First-principles data

formula  space group  case  theory  remark  result  measured
KCu3S2  C2/m  -  r2SCAN  -  ε∞ 6.99; frequency of the softest optical mode at the Brillouin-zone center 64 1/cm; frequency of the highest optical mode at the Γ point (LO–TO splitting included) 328 1/cm  -
BaNi2P2  I4/mmm  -  r2SCAN, for the best-conducting or the mean polarisation  above a zero of ε1 at 1.94 eV that is too damped to count  energy ħω_pl of the lowest plasma resonance (highest-conductivity or mean polarisation) 13.09 eV  -
InSnCl3  R3c  -  r2SCAN+rVV10  -  calculated min. direct gap 3.27 eV  -
KMn2AsSe  I4mm  element: Mn  r2SCAN+U+V (U and V by linear response)  -  DFT+U+V bandgap Eg (r2SCAN functional) 1.87 eV  -
HfS3  P2_1/m  -  a calculation of effective masses (r2SCAN on HSE06+D3's structure, without spin-orbit coupling)  -  mean hole effective mass mh* 0.79 m0; electron density-of-states effective mass 1.68 m0; lightest principal electron mass 0.28 m0; heaviest principal electron mass 38.24 m0; splitting between the lowest and next conduction bands at the conduction band minimum 0.79 eV; hole density-of-states effective mass 1.74 m0  -
LiScAs2O7  C2  -  HSE06  -  calculated min. direct gap 6.07 eV; ρ 3.79 g/cc; energy above the convex hull of competing phases -18 meV per atom  -
β-MnO2  P4_2/mnm  -  a learned potential, Reuss's bound at 300 K, on a structure that the potential relaxed and DFT didn't  -  MLIP-predicted bulk modulus (Reuss average) at 300 K 230.5 GPa  bulk modulus = 260 GPa (pyrolusite, isothermal)
Pt5PbSi  P4/mmm  -  r2SCAN  -  unscreened plasma frequency ωp from the r²SCAN functional 2.89 eV; line resistivity at 8 nm linewidth and 300 K (square cross-section, r2SCAN) 35.4 uOhm cm; phonon contribution to the resistivity at 77 K (Ziman formula, r2SCAN meta-GGA) 4.74 uOhm cm; phonon-limited TCR at 300 K 0.35 % per K; Drude momentum relaxation time at T = 300 K calculated with r²SCAN 26.1 fs; ratio of the largest to the smallest principal resistivity calculated with r2SCAN 1.38  -
PrGaSb2  C222_1  -  PBEsol  -  average linear CTE at 300 K from full quasi-harmonic PBEsol calculations 13.1 ppm/K; fraction of the positive expansion contribution compensated by NTE modes (mode Grüneisen parameter γi < 0) at 300 K, calculated with PBEsol 1 %  -
Ir2Te2BrCl  Pmm2  -  r2SCAN+rVV10  -  ρ 8.55 g/cc; energy above the convex hull of competing phases 48 meV per atom; atomization energy per atom 4.21 eV per atom; D(EF) 0.05 per eV per atom  -
defect chalcopyrite HgGa2Te4  I-4  -  DD-r2SCANH with spin-orbit coupling  -  Eg^dir − Eg (DD-r2SCANH) 0.00 eV  -
AgBiSCl2  Cmcm  -  r2SCAN  -  volume per atom 24 Å3/atom  volume = 24.02 Å³/atom (diffraction)